Computed values

| Formula | Symmetry | Case | experiment | Method | Remark | Result |
|---|---|---|---|---|---|---|
| TmBiPo3 | R3m | - | - | optB86b-vdW | 4f levels left out | calculated band gap E_g 0.5 eV |
| hexagonal NbVSe4 | P-6m2 | double counting: fixed, kelvin: 600 | - | PBEsol+DMFT at 600 K with a fixed double counting, paramagnetic | - | energy gap from paramagnetic DMFT 0.0 eV; m*/m_DFT from DMFT 1.5; linear specific-heat coefficient γ (DMFT, per f.u.) 25.1 mJ/(mol K²); largest persistent on-site moment along one axis in the paramagnetic DMFT solution 0.7 μ_B; max. local √⟨m_z²⟩ (DMFT) 1.90 μ_B |
| CaCuP | P63/mmc | - | - | hybrid DFT (HSE06) | - | formation energy -1.0 eV/atom |
| tetragonal Cu2ZnTiS4 | I-4 | temperature: 300, doping: 20 | - | scattering in proportion to the density of states in r2SCAN with spin-orbit coupling | - | Seebeck coefficient at room temperature and an electron concentration of 10²⁰ cm⁻³ with a scattering rate proportional to the density of states -71 μV/K; Seebeck coefficient at room temperature and a hole concentration of 10²⁰ cm⁻³ (scattering rate proportional to the DOS) 192 μV/K |
| trigonal La3O4 | P-3m1 | - | - | DFT (r2SCAN) | - | magnetic moment per atom 0.0 μ_B/atom |
| LuGaO2 | P63mc | - | - | DFT (r2SCAN) | - | atomic volume 16 Å³ per atom |
| monoclinic Ag2Zn2TeO6 | C2/m | - | - | r2SCANh | - | calculated band gap E_g 2.0 eV |
| alpha-SrUO4 | - | - | formation enthalpy -469.6 kcal/mol (α, 298 K, solution calorimetry) | DFT (PBE) | - | formation energy -3.2 eV/atom |
| ZrFeB | P4/nmm | - | - | DFT (PBE) | - | calculated band gap E_g 0.0 eV |
| rhombohedral MnTiO3 | R3c | - | - | r2SCAN+U+rVV10 | - | calculated minimum direct band gap 2.40 eV |
| trigonal InAlTeO6 | P312 | - | - | DFT (r2SCAN) | - | magnetic moment per atom 0.0 μ_B/atom |
| MgHfN2 | R-3m | - | - | hybrid DFT (HSE06) | - | calculated band gap E_g 2.2 eV |
| triclinic Zr2TiI6 | P-1 | - | - | r2SCAN+rVV10 | - | atomic volume 34 Å³ per atom |
| rhombohedral Na3WO3F3 | R3 | - | - | DFT (r2SCAN) | - | density ρ 4.51 g/cc; energy relative to competing phases -23 meV/atom; cohesion energy 4.95 eV/atom |
| tetragonal ReOCl4 | I4 | - | - | r2SCAN+rVV10 | - | bulk modulus B_0 12 GPa |
| cubic W3Cr | Pm-3n | - | - | DFT (PBE) | - | magnetic moment per atom 0.0 μ_B/atom |
| cubic VZn3(110) surface | Pm-3m | - | - | DFT (r2SCAN) | - | specific surface energy 2.0 J/m^2 |
| orthorhombic YBiSe3 | Pnma | - | - | r2SCAN+rVV10 | - | magnetic moment per atom 0.0 μ_B/atom |
| tetragonal NaAgF4 | I4/mcm | - | - | G0W0 from r2SCAN (with r2SCAN's spin-orbit coupling added) | - | calculated minimum direct band gap (G0W0+SOC) 5.20 eV; calculated difference between the direct and fundamental band gaps (G0W0+SOC) 0.07 eV |
| Rb3P7 | P41 | - | - | hybrid DFT (HSE06) | - | calculated minimum direct band gap 3.14 eV; density ρ 2.44 g/cc; energy relative to competing phases -45 meV/atom |
| rhombohedral Li2RuCdSn | R3m | - | - | r2SCAN+rVV10 | - | atomic volume 17 Å³ per atom |
| monoclinic Sc2ZrAs2Se2 | P2_1/m | - | - | DFT (r2SCAN) | - | formation energy -1.6 eV/atom |
| orthorhombic Rh2Ga | Pnma | - | - | DFT (PBE) | - | density ρ 10.79 g/cc; energy relative to competing phases -1 meV/atom; cohesion energy 5.14 eV/atom; electronic DOS g(E_F) 0.66 per eV per atom |
| LiBeN | Pnma | - | LiBeN (P21/c): volume 8.58 Å³/atom (diffraction) | DFT (PBE) | - | atomic volume 7 Å³ per atom |
| triclinic P5N5Cl10 | P1 | - | P5N5Cl10 (phase not stated): density 2.18 g/cm³ (293 K) | r2SCAN+D4 | - | density ρ 2.10 g/cc; energy relative to competing phases 7 meV/atom |
| monoclinic Mn2VO4 | C2/c | - | - | DFT (r2SCAN) | - | formation energy -2.3 eV/atom |
| CsBiTeO6 | P312 | - | - | DFT (r2SCAN) | - | atomic volume 19 Å³ per atom |
| hexagonal Ti3Re3GeSi2 | P-62m | - | - | DFT (r2SCAN) | - | modulus of rigidity (G) 128 GPa; Young's modulus of elasticity 325 GPa |
| Na3NiF6 | P21/c | - | - | r2SCAN+U | the magnetic order is undecided | largest local moment 0.90 μ_B; μ_0M 0.10 T; ferromagnetic stabilization energy relative to the lowest competing magnetic order 0.0 meV per magnetic atom |
| tetragonal LiAlS2 | I-42d | - | - | DFT (r2SCAN) | - | magnetic moment per atom 0.0 μ_B/atom |
| triclinic NbVO5 | P-1 | - | - | hybrid DFT (HSE06) | - | calculated minimum direct band gap 3.22 eV |
| rhombohedral RbK2Au3As2 | R-3m | - | - | hybrid DFT (HSE06) | - | calculated band gap E_g 1.4 eV |